rhombohedral MnBr3 (space group R-3, rhombohedral), ferromagnetic (10-10) planes stacked antiferromagnetically
functional: HSE06
largest spin moment on one atom: 4.012 μB

rhombohedral LiRuBi2O6 (space group R3, rhombohedral)
functional: PBEsol
remark: not the ground state
largest spin moment on one atom: 1.624 μB

rhombohedral H6VO3F3 (space group R3m, rhombohedral), under 3 GPa pressure
functional: PBEsol
largest spin moment on one atom: 1.841 μB

cubic ErNiAs (space group F-43m, cubic)
functional: HSE06
largest spin moment on one atom: 3.009 μB

tetragonal RbMnSb (space group P4/nmm, tetragonal)
functional: vdW-DF-C09
largest spin moment on one atom: 4.035 μB
experiment: ordered moment 4.22 μB (powder, for Mn, 9.9 K, neutron diffraction)

cubic KNaMnH6 (space group F-43m, cubic)
functional: WC
largest spin moment on one atom: 2.962 μB
magnetocrystalline anisotropy (positive for an easy axis): 0.000 meV/atom
magnetocrystalline anisotropy per volume (positive for an easy axis): 0.000 MJ/m³
orbital moment of the most magnetic element: 0.008 μB

tetragonal LiSmS2 (space group P4/mmm, tetragonal)
functional: HSE06
largest spin moment on one atom: 5.005 μB

BaSrCo4O8 (space group P-3), +3% uniaxial strain along [0001], other dimensions held
functional: PBEsol
largest spin moment on one atom: 2.067 μB
energy relative to the unstrained cell: 5.233 meV/atom
uniaxial stress, positive in tension: 4.095 GPa

rhombohedral Sc2MnMoO6 (space group R3, rhombohedral)
functional: HSE06
remark: doubtful: the run may have ended in a false, metastable or unconverged electronic or spin state
largest spin moment on one atom: 4.493 μB

rhombohedral Ba4TiSn2RuO12 (space group R-3m, rhombohedral)
functional: HSEsol
largest spin moment on one atom: 1.538 μB

tetragonal Ba2MnWO6 (space group I4/mmm, tetragonal)
functional: HSE06
remark: not the ground state
largest spin moment on one atom: 4.540 μB
experiment: Ba2MnWO6 (Fm-3m): ordered moment 4.5 μB (for Mn, give or take 0.1, at 2 K, by neutron diffraction, on a powder)

triclinic C10H22MnN4O16P4 (space group P-1, triclinic)
functional: mBJ
largest spin moment on one atom: 4.610 μB

cubic CuMn2Se4 (space group Fd-3m, cubic), parallel magnetic moments
functional: PBEsol
largest spin moment on one atom: 2.610 μB
density of states within about 0.4 eV of the Fermi level: 0.651 states/eV per atom
spin polarisation near the Fermi level: -35.71 %

tetragonal Cs2IrCl2Br4 (space group I4/mmm, tetragonal)
functional: HSE06
largest spin moment on one atom: 0.716 μB

monoclinic Li2USe3 (space group C2/m, monoclinic)
functional: HSE12
largest spin moment on one atom: 2.018 μB

monoclinic LiCrS2 (space group C2/m, monoclinic)
functional: PBEsol
largest spin moment on one atom: 2.525 μB
experiment: LiCrS2 (phase not stated): ordered moment 2.26 μB (for Cr, 4.2 K)

tetragonal Sr2YRuO6 (space group P4/mmm, tetragonal)
functional: PBEsol
largest spin moment on one atom: 1.611 μB
experiment: Sr2YRuO6 (P21/c): ordered moment 1.96 μB (powder, for Ru, neutron diffraction)

rhombohedral OsTlBr6 (space group R-3m, rhombohedral), uniaxial [11-20] strain of +1.5%
functional: MS2
largest spin moment on one atom: 1.872 μB

tetragonal LiMnBi (space group P4/nmm, tetragonal)
functional: PBEsol
largest spin moment on one atom: 3.952 μB

tetragonal Sc5MnPd4 (space group P4/mmm, tetragonal), ferromagnetic (100) planes stacked antiferromagnetically
functional: r²SCAN
remark: doubtful
largest spin moment on one atom: 4.026 μB
energy relative to the ferromagnetic start: -9.01 meV per Mn atom

Fe3As2O8 (space group P-1), +1% biaxial strain in the (001) plane
functional: HSE06
largest spin moment on one atom: 3.551 μB
energy relative to the unstrained cell: 1.110 meV/atom
mean in-plane stress, positive in tension: 1.478 GPa

cubic VGaF3 (space group Pm-3m, cubic)
functional: r²SCAN0
largest spin moment on one atom: 2.436 μB

cubic SmAuO3 (space group Pm-3m, cubic)
functional: PBEsol+SOC
largest spin moment on one atom: 5.305 μB
largest orbital moment on one atom, in size: 1.969 μB

UPt (space group Cmcm)
functional: LDA
remark: doubtful: a label or description may not fit the structure that was computed
largest spin moment on one atom: 0.406 μB